Computed values

DFT-PBEsol run on CsPbI2Br (No. 47), starting from the P21/m structure finished: volume = 43.8 Å³/atom; vs experimental value: CsPbI2Br (P21/m): volume = 48.16 Å³/atom (295 K, diffraction)
GFN1-xTB (tight binding) run on Ru3IrO8 (No. 12) finished: volume = 10.8 Å³/atom
PET-MAD-S 1.6 (machine-learned potential) run on Ga2AlAsSb2 (No. 44), (001) in-plane biaxial strain of -3% finished: volume = 26.0 Å³/atom
DFT-r2SCAN run on ordered InP0.375As0.625 (No. 6), Pm chemical order, 50% hetero-pairs finished: volume = 27.4 Å³/atom